Calculated properties

Compound; Space group; Functional; Volume per atom [A^3/atom]; measured
ZrSe4; P-1; r²SCAN+rVV10; 24.8; -
La2Ti2O3Te2; No. 139; r²SCAN+U; 20.2; -
Mg3SbP; No. 62; r²SCAN+rVV10; 23.1; -
BiSnGeO5; P1; r²SCAN+rVV10; 14.4; -
MoNiP; P4/nmm; DFT-r2SCAN; 12.3; MoNiP (P-62m): volume 12.24 Å³/atom (diffraction)
MgF2; Pa-3; r²SCAN0; 9.8; MgF2 (P42/mnm): volume 10.87 Å³/atom (diffraction)
TiGeMoO6; No. 102; r²SCAN+U; 10.4; -
BiSc3O6; No. 26; r²SCAN+rVV10; 12.0; -
HfTa2Sn3; No. 38; DFT-r2SCAN; 20.8; -
CrNiC; No. 57; DFT-r2SCAN; 9.4; -
Ge2Si3Se5; No. 5; r²SCAN+rVV10; 25.2; -
SrRhAl; No. 198; DFT-r2SCAN; 24.4; -
RuIr3; No. 194; DFT-r2SCAN; 14.1; -
BaSeO2(SO4); No. 4; DFT-r2SCAN; 17.3; -
Au4S; P21/c; r²SCAN+rVV10; 18.4; -
Te2S; P31; r²SCAN+rVV10; 31.6; -
Cu2PF; No. 2; r²SCAN+rVV10; 12.9; -
Ni3AgAs3; No. 6; r²SCAN+rVV10; 14.6; -
Na4WSe4S; No. 143; DFT-r2SCAN; 26.6; -
SrFe4Si2P2; No. 139; DFT-r2SCAN; 13.7; -
BaTaCu2As3; No. 62; DFT-r2SCAN; 20.3; -
BaNiTiO4; No. 1; r²SCAN+U; 12.1; -
CuBi; No. 148; DFT (LDA); 22.0; -
KSrNbMoO6; No. 70; DFT-r2SCAN; 12.7; -
CuRu2O6; No. 71; r²SCAN+U; 10.9; -
SrV2O4Se2; P4mm; DFT-r2SCAN; 15.3; -
Th3Ni3Bi4; No. 129; DFT-r2SCAN; 24.8; -
BaSrAlNbO6; No. 216; DFT-r2SCAN; 12.3; -
Cu2CoScO5; No. 33; r²SCAN+U; 10.8; -
K6PbMgSc4S12; No. 10; DFT-HSE06; 23.5; -
TlCd5O(OH)6F5; No. 6; r²SCAN+rVV10; 11.3; -
BaAuInO4; P-4; DFT-r2SCAN; 16.0; -